| crystal | symmetry | system | method | remark | result | experimental value |
|---|---|---|---|---|---|---|
| MoSeTe | P63mc, #186 | (0001) biaxial strain, ε = +0.5% | PBE | - | calculated bandgap 0.54 eV | - |
| NiTi | P4/nmm, #129 | under 7.5 GPa pressure | PBEsol | - | D_calc 7.051 g/cc; average nearest-neighbour interatomic distance 2.445 Å; closest interatomic contact involving nickel 2.445 Å | NiTi (austenite, Pm-3m) at ambient pressure: density = 6.45 g/cm³ |
| ZrPdSn | F-43m | +1.5% biaxial strain in the (111) plane, other dimensions held | PBE | - | strain energy 8.169 meV/atom; direction-averaged in-plane stress σip (positive for tension) 3.869 GPa | - |
| wurtzite BeTe | - | (0001) biaxial strain, ε = -2.4% | PBE | - | lowest zone-center optical phonon frequency (negative if imaginary) 67.79 cm-1; average ε∞ 7.472 | unstrained BeTe (F-43m): electronic permittivity = 6.9 |
| CuIr | P-6m2, #187 | - | PBE | - | average volume per atom 13.5 Å3/atom | - |
| FePt | Pm-3m, #221 | - | PBE | not the ground state | average volume per atom 14.3 Å3/atom | FePt (P4/mmm): volume = 13.70 Å³/atom (diffraction) |
| BiSb3Se6 | R3m, #160 | - | PBE+D3 | - | enthalpy of formation -0.29 eV atom⁻¹ | - |
| AlInO3 | C2/m, #12 | - | SevenNet-0 (machine-learned potential) | without LO-TO splitting | highest optical phonon frequency at Γ 743 cm-1 | - |
| AlBNP | P-6m2, #187 | under 1 GPa pressure | PBEsol+D3(BJ) | - | average volume per atom 13.8 Å3/atom | - |
| VNb2GeSi5 | I4mm | - | PBE | - | electronic DOS in a window of about ±0.2 eV centered on the Fermi energy 0.351 states/eV per atom | - |
| O3ScY | P3m1, #156 | - | HSE06 | - | calculated bandgap 5.40 eV | O3ScY (amorphous): band gap = 6.0 eV (film) |
| BGaIn2P4 | Pm, #6 | - | PBE | - | mean first-shell distance at the P site 2.345 Å | - |